DFT results

PBEsol predicts that Pt3Ni2Cu (P4/mmm) has a polycrystalline transverse sound velocity of 2.398 km s⁻¹ and a Debye temperature from elastic constants of 340.6 K.

PET-MAD-S 1.6 (machine-learned potential) gives Li4MgZn3As4 (P-43m) a polycrystalline transverse sound velocity of 3.214 km s⁻¹ and a Debye temperature from elastic constants of 404.3 K.

PBEsol gives Zn4Si3GeN8 (P1) a polycrystalline transverse sound velocity of 4.643 km s⁻¹ and a Debye temperature from elastic constants of 701.8 K.

PBEsol predicts that LiCu2VSe3S (Cm) has a polycrystalline transverse sound velocity of 1.660 km s⁻¹ and a Debye temperature from elastic constants of 195.9 K.

PBEsol gives InAl3PSb3 (R3m) a polycrystalline transverse sound velocity of 2.571 km s⁻¹ and a Debye temperature from elastic constants of 281.1 K.

PBEsol gives LiAgAl2Te2Se2 (C2) a polycrystalline transverse sound velocity of 1.875 km s⁻¹ and a Debye temperature from elastic constants of 211.2 K.

PBEsol gives Zr2VRe (R-3m) a polycrystalline transverse sound velocity of 2.449 km s⁻¹ and a Debye temperature from elastic constants of 313.6 K.

PET-OMat-S (machine-learned potential) predicts that Hf2ZrAu3Ag3Zn3 (Imm2) has a polycrystalline transverse sound velocity of 1.382 km s⁻¹ and a Debye temperature from elastic constants of 178.6 K.

PBEsol gives K2YBiTe4 (P2/m) a polycrystalline transverse sound velocity of 1.791 km s⁻¹ and a Debye temperature from elastic constants of 180.7 K.

PBEsol predicts that Ca6Bi3IBr2 (C2/m) has a polycrystalline transverse sound velocity of 1.667 km s⁻¹ and a Debye temperature from elastic constants of 173.1 K.

PET-OMat-S (machine-learned potential) predicts that Sr3Cu2AgAs3 (R32) has a polycrystalline transverse sound velocity of 2.385 km s⁻¹ and a Debye temperature from elastic constants of 273.7 K.

In experiments on AlN (P63mc), the transverse speed of sound is 6360 m/s, or 6.36 km/s and the Debye temperature is 966 K (single crystal, from elastic constants, average of measured single-crystal elastic constants). PET-OMAD-S (machine-learned potential) predicts that AlN (R3m) has a polycrystalline transverse sound velocity of 5.969 km s⁻¹ and a Debye temperature from elastic constants of 901.5 K.

PBEsol predicts that Sr4O2IBr3 (Cm) has a polycrystalline transverse sound velocity of 1.496 km s⁻¹ and a Debye temperature from elastic constants of 166.0 K.

PBEsol gives Sr4Mg2BiAsSb2 (Pm) a polycrystalline transverse sound velocity of 1.755 km s⁻¹ and a Debye temperature from elastic constants of 184.1 K.

PBEsol predicts that SrMgCdH6 (P312) has a polycrystalline transverse sound velocity of 2.293 km s⁻¹ and a Debye temperature from elastic constants of 322.8 K.

PBEsol predicts that MgHg3Zn2S2Se4 (P1) has a polycrystalline transverse sound velocity of 1.717 km s⁻¹ and a Debye temperature from elastic constants of 197.2 K.

PBEsol gives ZnTlAlSe3Te (P1) a polycrystalline transverse sound velocity of 1.747 km s⁻¹ and a Debye temperature from elastic constants of 193.4 K.

HSE06 predicts that BeZn3SeTeS2 (Pmm2) has a polycrystalline transverse sound velocity of 2.711 km s⁻¹ and a Debye temperature from elastic constants of 325.0 K.

PET-OMat-S (machine-learned potential) gives Ti3MoWAl (I4/mmm) a polycrystalline transverse sound velocity of 1.958 km s⁻¹ and a Debye temperature from elastic constants of 261.0 K.

SG4 gives CdIn2GeSb2As2 (Fmm2) a polycrystalline transverse sound velocity of 1.962 km s⁻¹ and a Debye temperature from elastic constants of 211.5 K.

PBEsol predicts that MgZn2CdTe4 (Pm) has a polycrystalline transverse sound velocity of 1.810 km s⁻¹ and a Debye temperature from elastic constants of 192.9 K.

SevenNet-0 (machine-learned potential) gives Y4HfZr3Sb4 (C2/m) a polycrystalline transverse sound velocity of 1.895 km s⁻¹ and a Debye temperature from elastic constants of 216.0 K.

PBEsol predicts that SrCaAl4O8 (Pm) has a polycrystalline transverse sound velocity of 4.666 km s⁻¹ and a Debye temperature from elastic constants of 700.8 K.

PBEsol predicts that Au10CoNi (I4/mmm) (remark: not the ground state) has a polycrystalline transverse sound velocity of 1.324 km s⁻¹ and a Debye temperature from elastic constants of 177.6 K.